Formula; Symmetry; System; Method; Result; expt.
GaAlInN3; P3m1; point defect C_N (next to 3 Ga and 3 In), 8.33% C-doped; PBEsol; "a 3.045 angstrom; lattice constant c 7.599 angstrom; average distance from the dopant site to its 6 nearest neighbors 2.206 angstrom; ΔV/V (per-atom volumes) 0.898 %"; -
TaWS4; -; sheet; PBEsol; "a 3.232 angstrom; cell parameter along the b axis 5.607 angstrom; mean NN distance 2.415 angstrom; thickness excluding van der Waals radii 3.126 angstrom; average distance between Ta and its 6 nearest neighbours 2.443 angstrom"; -
InGaSSe; R3m; -; PBE+D3(BJ); "a 3.820 angstrom; lattice constant c 23.98 angstrom"; -
InGa2P3; I-4m2; point defect Si_In, 1 out of 5; r²SCAN; "a 3.928 angstrom; lattice constant c 16.75 angstrom; average distance from the dopant site to its 4 nearest neighbors 2.283 angstrom; ΔV/V (per-atom volumes) -2.051 %"; -
cubic cesium zirconium iodide; -; point defect Ti_Zr, 1 out of 4; r²SCAN; "a 11.78 angstrom; average distance from the dopant site to its 6 nearest neighbors 2.770 angstrom; ΔV/V (per-atom volumes) -1.156 %"; -
CrAu4; I4/m; -; PBE; "a 6.523 angstrom; lattice constant c 4.086 angstrom; theoretical density 16.04 g/cc; mean NN distance 2.878 angstrom; minimum interatomic distance 2.875 angstrom"; -
PtNi2CuAl6; P3m1; -; r²SCAN; "a 4.098 angstrom; lattice constant c 9.942 angstrom; theoretical density 6.176 g/cc; mean NN distance 2.420 angstrom; minimum interatomic distance 2.378 angstrom"; -
ZrTiN2; C2/m; -; PBEsol; "a 5.384 angstrom; cell parameter along the b axis 9.346 angstrom; lattice constant c 5.371 angstrom; interaxial angle β in the conventional cell 109.2 degrees"; -
GaInAsSb; P3m1; -; PBE; "a 4.375 angstrom; lattice constant c 7.202 angstrom; theoretical density 5.303 g/cc; mean NN distance 2.595 angstrom; average distance between As and its 4 nearest neighbours 2.639 angstrom"; -
Ir2AgCu2Al5; Cm; -; PBE; "a 12.45 angstrom; cell parameter along the b axis 4.198 angstrom; lattice constant c 7.012 angstrom"; -
In2GaAl3N6; P31m; -; PBE; "a 5.688 angstrom; lattice constant c 5.356 angstrom"; -
Al2Cu; P-3m1; point defect Ga_Al, in-plane biaxial strain of +2%, (0001) orientation (pseudocubic {111}), 1-in-18 substitution; PBEsol; "a 2.889 angstrom; lattice constant c 6.085 angstrom; average distance from the dopant site to its 12 nearest neighbors 2.783 angstrom; ΔV/V (per-atom volumes) -0.078 %"; -
GeP (germanium phosphide); C2/m; -; PBE+D3(BJ); "a 14.41 angstrom; cell parameter along the b axis 3.689 angstrom; lattice constant c 8.976 angstrom; theoretical density 4.361 g/cc; mean NN distance 2.367 angstrom; interaxial angle β in the conventional cell 97.28 degrees"; "a = 15.195, b = 3.634, c = 9.194 Å (single crystal, single-crystal X-ray diffraction, on the paper's own axes); GeP (tetragonal high-pressure phase (distorted NaCl), quenched, I4mm): density 4.9 g/cm³ (X-ray density)"
Cs2Tl2Cl3F3; R3m; point defect Pb_Tl (site 1 of 2), 1 out of 6; PBE; "a 7.441 angstrom; lattice constant c 18.34 angstrom; average distance from the dopant site to its 3 nearest neighbors 2.670 angstrom; ΔV/V (per-atom volumes) 0.246 %"; -
Mn2GaB; Pmn21; -; PBEsol; "a 2.851 angstrom; cell parameter along the b axis 6.470 angstrom; lattice constant c 4.778 angstrom; theoretical density 7.174 g/cc; mean NN distance 2.113 angstrom; minimum interatomic distance 2.021 angstrom"; -
Ge3SSeTe; Cm; -; PBE; "a 17.64 angstrom; cell parameter along the b axis 4.006 angstrom; lattice constant c 4.260 angstrom; theoretical density 5.099 g/cc; mean NN distance 2.616 angstrom; interaxial angle β in the conventional cell 98.96 degrees"; -
YScAlN3; C2/m; -; PBE; "a 10.54 angstrom; cell parameter along the b axis 3.217 angstrom; lattice constant c 9.040 angstrom; theoretical density 4.836 g/cc; mean NN distance 2.162 angstrom; interaxial angle β in the conventional cell 114.6 degrees"; -
Zr4Co7Si6; Im-3m; -; r²SCAN; a 7.693 angstrom; -
Ga2TeSe; P-6m2; point defect Ge_Ga (next to 1 Ga and 3 Te), 1 out of 16; PBE+D3(BJ); "a 3.944 angstrom; lattice constant c 16.30 angstrom; average distance from the dopant site to its 4 nearest neighbors 2.624 angstrom; ΔV/V (per-atom volumes) -0.373 %"; -
HfZr; R-3m; -; PBE; "a 3.187 angstrom; lattice constant c 15.62 angstrom; theoretical density 9.784 g/cc; mean NN distance 3.187 angstrom; minimum interatomic distance 3.187 angstrom"; -
indium(III) antimonide-I; -; -; PBE; "a 6.636 angstrom; theoretical density 5.376 g/cc; mean NN distance 2.874 angstrom; minimum interatomic distance 2.874 angstrom"; a = 6.479 Å (cubic), density 5.78 g/cm³ (300 K)
CsCl (cesium chloride); -; slab cut parallel to the (110) plane, roughly 14 angstroms thick; PBEsol; "a 4.068 angstrom; cell parameter along the b axis 5.753 angstrom; mean NN distance 3.488 angstrom; thickness excluding van der Waals radii 11.44 angstrom"; -
WTiMo2Te8; P3m1; -; rev-vdW-DF2; "a 3.572 angstrom; lattice constant c 27.95 angstrom"; -
SnSiGe2; R3m; -; PBE; "a 4.173 angstrom; lattice constant c 20.53 angstrom"; -
Ta2Mo3; Fmmm; -; PBE; "a 3.200 angstrom; cell parameter along the b axis 4.623 angstrom; lattice constant c 22.58 angstrom; theoretical density 12.92 g/cc; mean NN distance 2.728 angstrom; minimum interatomic distance 2.696 angstrom"; -
NiO (nickel monoxide); R-3m; point defect N_O, 1 out of 14; PBEsol; "a 2.915 angstrom; lattice constant c 7.077 angstrom; average distance from the dopant site to its 6 nearest neighbors 1.950 angstrom; ΔV/V (per-atom volumes) -0.710 %"; -
alpha-quartz SiO2; P3121; -; PBEsol; "a 4.951 angstrom; lattice constant c 5.452 angstrom; theoretical density 2.586 g/cc; mean NN distance 1.630 angstrom; minimum interatomic distance 1.630 angstrom"; a = 4.91, c = 5.41 Å (α-quartz), density 2.65 g/cm³ (β-quartz (low-temperature form, trigonal), 293 K)
Ag2GaAlO4; P-3m1; -; PBEsol; "a 2.934 angstrom; lattice constant c 12.27 angstrom"; -
Mn2V2O7 (manganese pyrovanadate); C2/m; point defect Ru_V, 1 out of 6; PBEsol; "a 6.218 angstrom; cell parameter along the b axis 8.661 angstrom; lattice constant c 5.029 angstrom; average distance from the dopant site to its 4 nearest neighbors 1.848 angstrom; ΔV/V (per-atom volumes) 0.521 %"; -
YCoGa5; P4/mmm; point defect Ca_Y, 1 out of 4; PBE; "a 4.235 angstrom; lattice constant c 6.837 angstrom; average distance from the dopant site to its 12 nearest neighbors 2.996 angstrom; ΔV/V (per-atom volumes) 0.426 %"; -
PdNiSeTe; P3m1; -; PBE; "a 3.972 angstrom; lattice constant c 5.537 angstrom; theoretical density 8.159 g/cc; mean NN distance 2.615 angstrom; minimum interatomic distance 2.565 angstrom"; -
Al6P2NAs3; P31m; point defect Sn_Al (site 1 of 3), 1 out of 18; PBE; "a 6.636 angstrom; lattice constant c 6.365 angstrom; ⟨d_NN⟩ at the dopant site 2.345 angstrom; ΔV/V (per-atom volumes) 1.920 %"; -